Mg3Cu6Al2Ga [C2/m]
functional: PET-OMAD-S (machine-learned potential)
cell volume per atom: 13.8 Å³ per atom

Lu2S2Se [Immm]
functional: rev-vdW-DF2
cell volume per atom: 25.1 Å³ per atom

BaCaMg [I4mm], +1% biaxial strain in the (110) plane
functional: PET-OMat-S (machine-learned potential)
cell volume per atom: 42.4 Å³ per atom

Si3Sn [C2/m]
functional: BLYP
cell volume per atom: 25.2 Å³ per atom

MoGe [P4/nmm]
functional: DFT (PBEsol)
cell volume per atom: 14.9 Å³ per atom

InAlAsSb [P2221]
functional: HSE06 hybrid DFT
cell volume per atom: 28.7 Å³ per atom

BaPdSi3 [I4mm]
functional: r2SCAN meta-GGA
cell volume per atom: 19.9 Å³ per atom

Ca2AgCd [Fm-3m]
functional: HSE12s
cell volume per atom: 27.9 Å³ per atom

Nb2Ni3RhAl6 [I4mm], under 20 GPa pressure
functional: SG4
cell volume per atom: 12.3 Å³ per atom

V2Ru3Zn [P4/mmm], [001] axis strained uniaxially by -2.4%
functional: PET-OMAD-S (machine-learned potential)
cell volume per atom: 13.0 Å³ per atom

BeLi2Br4 [I-42m]
functional: r2SCAN meta-GGA
cell volume per atom: 26.3 Å³ per atom

SrZnGaGe2 [I-4m2]
functional: optB86b-vdW
cell volume per atom: 21.6 Å³ per atom

GdIr2Si2 [I4/mmm], +1% biaxial strain in the (001) plane
functional: DFT (PBEsol)
cell volume per atom: 16.5 Å³ per atom

rock-salt ZrN [Fm-3m], +1.5% biaxial strain in the (111) plane
functional: r2SCAN+D3(BJ)
cell volume per atom: 12.1 Å³ per atom
expt.: unstrained ZrN (Fm-3m): volume 11.99 Å³/atom (diffraction)

Ti6Nb4CoPd [I4/mmm]
functional: r2SCAN meta-GGA
cell volume per atom: 16.3 Å³ per atom

In2TeS4 [I4/m]
functional: PET-OMAD-S (machine-learned potential)
cell volume per atom: 25.1 Å³ per atom

HfNb2VC4 [P4/mmm]
functional: r2SCAN meta-GGA
cell volume per atom: 11.0 Å³ per atom

Zr2N2Se [P63/mmc], biaxially strained by -1% in the (0001) plane
functional: DFT (PBEsol)
cell volume per atom: 14.8 Å³ per atom

W6SiAs [Pm-3]
functional: LAK
cell volume per atom: 15.5 Å³ per atom

diplatinum silicide [I4/mmm]
functional: HISS
cell volume per atom: 15.2 Å³ per atom
expt.: volume 15.49 Å³/atom (diffraction)

W2RuAg [Cmmm]
functional: HISS
cell volume per atom: 15.0 Å³ per atom

tungsten(IV) oxide [R3m]
functional: rVV10
cell volume per atom: 11.7 Å³ per atom
expt.: WO2 (P21/c): volume 11.09 Å³/atom (diffraction)

Na2SrSbF [P4/mmm]
functional: MS2
cell volume per atom: 23.3 Å³ per atom

In2PdNi [P4/mmm]
functional: HSE06 hybrid DFT
cell volume per atom: 16.4 Å³ per atom

KRb2VO4 [I-42m], under 2.5 GPa pressure
functional: r2SCAN meta-GGA
cell volume per atom: 19.2 Å³ per atom

TiTaAgAl5 [P4/mmm]
functional: SevenNet-l3i5 (machine-learned potential)
cell volume per atom: 16.2 Å³ per atom

CsRb2At3 [P-3m1]
functional: r2SCAN meta-GGA
cell volume per atom: 57.1 Å³ per atom

MgFeF6 [R-3]
functional: CHGNet 0.3.0 (machine-learned potential)
cell volume per atom: 13.6 Å³ per atom

GaAl2As3 [Imm2], under 2 GPa pressure
functional: GFN1-xTB (tight binding)
cell volume per atom: 21.8 Å³ per atom

Mg4IrCu [I422], at 7.5 GPa
functional: HSE06 hybrid DFT
cell volume per atom: 16.6 Å³ per atom

In3Al2P4As [R3m]
functional: r2SCAN meta-GGA
cell volume per atom: 24.1 Å³ per atom

Pb2Sn2SSe3 [Pmm2], [010] axis strained uniaxially by +0.75%
functional: r2SCAN meta-GGA
cell volume per atom: 28.2 Å³ per atom